Crystal	Space group	Functional	Remark	Result	measured
orthorhombic Rh2Si	Pnma	r2SCAN+D3	-	cell length a 5.404 Å; lattice parameter b 3.908 Å; lattice parameter c 7.350 Å	a = 5.41, b = 3.93, c = 7.38 Å (X-ray diffraction, on the paper's own axes)
BaTi5O11	P21/c	r2SCAN+D3	-	cell length a 7.519 Å; lattice parameter b 14.037 Å; lattice parameter c 9.898 Å; angle between the a and c axes 130.24 degrees	-
AgTe	Pnma	vdW-DF2	it relaxed far from the starting structure	cell length a 21.807 Å; lattice parameter b 9.257 Å; lattice parameter c 5.047 Å	a = 20.1, b = 8.882, c = 4.614 Å (diffraction, on the paper's own axes)
alpha-MoMnO4	-	PBE+D3	D3 may have made this false	cell length a 10.445 Å; lattice parameter b 9.443 Å; lattice parameter c 7.121 Å; angle between the a and c axes 106.87 degrees	a = 10.469, b = 9.516, c = 7.143 Å (single crystal, single-crystal X-ray diffraction, on the paper's own axes)
defect chalcopyrite CdGa2S4	I-4	vdW-DF2	-	cell length a 5.741 Å; lattice parameter c 10.598 Å	a = 5.577, c = 10.08 Å (defect chalcopyrite, 298 K)
cubic In3Ce	Pm-3m	r2SCAN	-	cell length a 4.701 Å	a = 4.689 Å
macedonite (TiPbO3)	-	r2SCAN	-	cell length a 3.842 Å; lattice parameter c 4.486 Å	a = 3.904, c = 4.157 Å (295 K, experimental ambient value quoted from Joseph et al.)
MnP-type NiSi	-	PBEsol	-	cell length a 5.099 Å; lattice parameter b 3.359 Å; lattice parameter c 5.513 Å	a = 5.175, b = 3.332, c = 5.609 Å (diffraction, on the paper's own axes)